First-principles data

PBE predicts that cubic lithium silver antimonide (Li₂AgSb) (space group F-43m) has an E_f of -0.46 eV/atom.
r2SCAN+rVV10 gives orthorhombic potassium thorium telluride (KTh₂Te₆) (space group Amm2) an E_f of -1.28 eV/atom.
r2SCAN+rVV10 predicts that tetragonal MnYPO (space group P4/nmm) has an E_f of -2.24 eV/atom.
PBE predicts that tetragonal rubidium lithium lanthanum hydride (Rb₄Li₂La₃H₁₁) (space group I4mm) has an E_f of -0.38 eV/atom.
r2SCAN gives orthorhombic lithium magnesium aluminum telluride (Li₂MgAl₂Te₅) (space group C222) (non-spin-polarized) an E_f of -0.89 eV/atom.
PBE predicts that cubic lithium chromium telluride (LiCr₂Te₄) (space group Fd-3m) has an E_f of -0.36 eV/atom.
r2SCAN gives tetragonal intermetallic ScIrInAl₄ (space group P4/mmm) an E_f of -0.66 eV/atom.
In experiments on TlS (I4/mcm), the formation enthalpy is -0.2732 eV/atom (298 K). r2SCAN predicts that tetragonal TlS (space group I4/mcm) has an E_f of -0.33 eV/atom.
r2SCAN gives hexagonal uranium cobalt boride (U₃Co₁₃B₂) (space group P6/mmm) an E_f of -0.15 eV/atom.
r2SCAN+U gives monoclinic chromium vanadium oxide (Cr₃V₂O₁₀) (space group Cm) an E_f of -2.27 eV/atom.
r2SCAN+rVV10 gives CsTlIn2Te4 (space group I422) an E_f of -0.68 eV/atom.
r2SCAN predicts that Ta3Pb (space group Pm-3n) has an E_f of 0.21 eV/atom.
r2SCAN predicts that Cu2FeCrS4 (space group P1) has an E_f of -0.62 eV/atom.
r2SCAN predicts that hexagonal intermetallic SrCaCu (space group P-62m) has an E_f of 0.03 eV/atom.
r2SCAN predicts that cubic calcium iridium silicide (Ca₃Ir₄Si₄) (space group I-43m) has an E_f of -0.97 eV/atom.
r2SCAN predicts that cubic intermetallic LuNi₂Pb (space group Fm-3m) has an E_f of -0.24 eV/atom.
PBE predicts that CsCeCuS3 (space group Cmcm) has an E_f of -1.43 eV/atom.
r2SCAN gives orthorhombic intermetallic TiCuBe₄ (space group Cmmm) an E_f of -0.19 eV/atom.
PBE gives orthorhombic intermetallic Sr₃Hg (space group Pnma) an E_f of -0.29 eV/atom.
r2SCAN+rVV10 gives Cs2TaNF4 (space group P4mm) an E_f of -2.81 eV/atom.
Measurements on SbI3 (R-3) find a formation enthalpy of -100.4 kJ/mol (298 K). r2SCAN+D4 gives rhombohedral SbI₃ an E_f of -0.37 eV/atom.
vdW-DF-cx predicts that monoclinic bismuth bromide (BiBr) (space group C2/m) has an E_f of -0.45 eV/atom.
r2SCAN gives tetragonal lithium tantalum nickel antimonide (LiTaNi₂Sb₂) (space group I-42d) an E_f of -0.49 eV/atom.
r2SCAN+U predicts that triclinic NiCs₄O₂Br₃ (space group P-1) has an E_f of -1.70 eV/atom.